Calculated properties

formula, space group, case, theory, remark, result, observed
orthorhombic CaGe2Te3, Immm, -, hybrid DFT (HSE06), -, calculated band gap 1.2 eV, -
Cd7Al, Fm-3m, -, PBEsol+D3(BJ)-ATM, -, lowest optical phonon at the zone centre (negative if imaginary) 44.02 cm⁻¹, -
tetragonal Br2Cl4CsIrRb, I-4m2, (001)-plane biaxial strain: +1.2%, DFT (r2SCAN), -, strain normal to the (001) plane -1.495 %, -
CaSiSe3, Pm-3m, -, DFT (PBEsol), -, volume 23 Å³/atom, -
CsAlS2, Immm, at 8 GPa, DFT (PBEsol), -, volume 23 Å³/atom, -
trigonal Ag2Co2In3Sb3, P3m1, -, PET-OMat-S (machine-learned potential), -, volume 22 Å³/atom, -
trigonal Nb3S4Se2, P3m1, -, r²SCAN+D3(BJ), -, density of states within about 0.2 eV of the Fermi level 0.896 states/eV per atom, -
orthorhombic Ag5Cu3, Amm2, -, EAM (force field), -, shear modulus (Hill average) 30.03 GPa; Young's modulus (Hill average) 82.84 GPa; Poisson's ratio (Hill average) 0.379; longitudinal speed of sound in a polycrystal 3.969 km/s; transverse speed of sound in a polycrystal 1.750 km/s; elastic Debye temperature 236.2 K, -
tetragonal SnZr2, I4/mcm, -, DFT (r2SCAN), -, density of states within about 0.2 eV of the Fermi level 0.448 states/eV per atom, -
PdS2, Pnnm, +2.4% biaxial strain in the (100) plane, DFT (r2SCAN), -, volume 18 Å³/atom, unstrained PdS2 (Pbca): volume = 18.99 Å³/atom (diffraction)
Mn3AlTe6, Pm, at 1.5 GPa, DFT (r2SCAN), -, density of states within about 0.2 eV of the Fermi level 0.500 states/eV per atom; spin polarisation near the Fermi level 29.65 %; largest spin moment on one atom 3.804 μB, -
orthorhombic Ir2Sc2Zn, Immm, -, PET-OMat-S (machine-learned potential), -, shear modulus (Hill average) 41.08 GPa; Young's modulus (Hill average) 112.1 GPa; Poisson's ratio (Hill average) 0.364; longitudinal speed of sound in a polycrystal 4.378 km/s; transverse speed of sound in a polycrystal 2.022 km/s; elastic Debye temperature 259.5 K, -
rhombohedral Se6Sn5, R-3m, -, vdW-DF2, -, formation energy -0.4 eV/atom, -
C10H6S2, P-1, -, rVV10, -, formation energy 0.0 eV/atom, -
hexagonal CeCu2Ge2La, P-6m2, -, DFT-LDA, -, volume 20 Å³/atom, -
CeNi2In, Fm-3m, -, optPBE-vdW, -, lowest optical phonon at the zone centre (negative if imaginary) -35.03 cm⁻¹, -
trigonal C2In2MnMo3, P3m1, -, BEEF-vdW, -, magnetic moment 0.3 μB/atom, -
orthorhombic La4Li3Rh, Pmm2, -, DFT (PBEsol), -, density 5.204 g/cm³; mean distance to the nearest neighbour 2.884 Å; lattice constant a 3.745 Å; lattice constant b 4.914 Å; lattice constant c 11.78 Å; mean distance from the Li site to its first shell of neighbours 3.007 Å, -
cubic AgTa3, Pm-3n, -, DFT (PBEsol), -, density 15.55 g/cm³; mean distance to the nearest neighbour 2.666 Å; lattice constant a 5.179 Å; mean distance from the Ag site to its 12 nearest neighbours 2.895 Å, -
rhombohedral HfO6TaV2, R3, at the lattice parameters of TiTaV2O6, hybrid DFT (HSE06), -, magnetic moment 0.5 μB/atom, -
tetragonal MgO6Sn5, P4mm, at p = 4.5 GPa, DFT-LDA, doubtful: the gap is so narrow that the bands may be crossed or inverted, calculated band gap 0.1 eV, -
FeCo2Ni2, R3m, -1.5% biaxial strain in the (0001) plane, hybrid DFT (HSE06), -, calculated band gap 0.0 eV, -
tetragonal O7Pb2Sr3, I4/mmm, -, vdW-DF2, -, electron effective mass 0.29 m_e, -
orthorhombic CN4Si2, Aea2, uniaxial strain ε = -1% along [010], WC, -, hole mass (harmonic mean over directions) 1.742 m_e, -
orthorhombic Cu4In4SSe7, Imm2, uniaxial strain ε = -3.6% along [010], sX-LDA, -, calculated smallest direct gap 0.690 eV, -
rhombohedral Ni6Ti7, R-3m, -, DFT (r2SCAN), -, lattice constant a 4.836 Å; lattice constant c 25.92 Å; density 6.520 g/cm³; mean distance to the nearest neighbour 2.511 Å, -
monoclinic AlAs3In2, Cm, at the lattice parameters of In2AlSb3, DFT (PBEsol), doubtful, density of states within about 0.2 eV of the Fermi level 0.352 states/eV per atom, -
tetragonal MnPt3, P4/mmm, -, rSCAN, not the ground state, volume 15 Å³/atom, MnPt3 (Pm-3m): volume = 14.80 Å³/atom (diffraction)
trigonal Co3GaMn2, P-3m1, -, PBEsol+SOC, -, magnetic moment 1.3 μB/atom, -
Pb2H3I, P-3m1, -, DFT-LDA, -, density of states within about 0.2 eV of the Fermi level 0.082 states/eV per atom, -
rhombohedral Al2O6SnSr, R32, -, DFT-LDA, -, volume 10 Å³/atom, -
trigonal O6Te2Zr, P-3m1, -, r²SCAN+D3(BJ), -, hole mass (harmonic mean over directions) 2.460 m_e, -